{"compound": "ordered PtSe0.5S0.5", "space_group": "Fmmm, orthorhombic", "method": "rev-vdW-DF2", "average volume per atom [A^3/atom]": 20.5}
{"compound": "CsBaF3", "space_group": "R3c, rhombohedral", "method": "PBEsol", "lowest zone-center optical phonon frequency (negative if imaginary) [cm^-1]": 52.00, "relative permittivity εr (electronic contribution, averaged over directions)": 2.292, "static refractive index n(0) averaged over directions": 1.514, "birefringence n∥ − n⊥ relative to the optic axis": -0.009}
{"compound": "In2GeF4", "space_group": "I4/mmm, tetragonal", "method": "r2SCAN+rVV10", "average volume per atom [A^3/atom]": 16.6}
{"compound": "ZrSn2S5Se", "space_group": "P3m1, trigonal", "system": "biaxially strained by +1.6% in the (0001) plane", "method": "rVV10", "lowest zone-center optical phonon frequency (negative if imaginary) [cm^-1]": 22.04}
{"compound": "SrB2S4", "space_group": "Cccm", "method": "PBEsol", "calculated minimum direct energy gap [eV]": 2.324}
{"compound": "NaLiS", "space_group": "F-43m, cubic", "method": "PBEsol", "static dielectric constant ε0": 7.9}
{"compound": "BaLaAg2Zn2", "space_group": "P-3m1, trigonal", "method": "PET-OMAD-S (machine-learned potential)", "average volume per atom [A^3/atom]": 25.2}
{"compound": "Nb3V2Cr", "space_group": "Cmmm, orthorhombic", "system": "biaxially strained by +3.6% in the (001) plane", "method": "HSEsol", "average volume per atom [A^3/atom]": 15.4}
{"compound": "YPd2Ge2", "space_group": "I4/mmm", "system": "+1% uniaxial strain along [100]", "method": "HSE06", "electronic DOS in a window of about ±0.2 eV centered on the Fermi energy [states/eV per atom]": 0.360, "strain energy per atom [meV/atom]": 0.648, "stress along the uniaxial loading direction (positive for tension) [GPa]": 1.323}
{"compound": "C15 NdIr2", "method": "r2SCAN", "average volume per atom [A^3/atom]": 18.5, "lab value": "volume 18.33 Å³/atom (diffraction)"}
{"compound": "Na2CaGeCl6", "space_group": "R3", "system": "-0.75% biaxial strain in the (0001) plane", "method": "PBEsol", "lowest zone-center optical phonon frequency (negative if imaginary) [cm^-1]": 76.79, "relative permittivity εr (electronic contribution, averaged over directions)": 3.334, "static refractive index n(0) averaged over directions": 1.826, "birefringence n∥ − n⊥ relative to the optic axis": 0.013}
{"compound": "CdPbSe2", "space_group": "Pmc21, orthorhombic", "method": "HSE12s", "calculated minimum direct energy gap [eV]": 2.385, "hole conductivity effective mass (directional harmonic mean) [m₀]": 0.587}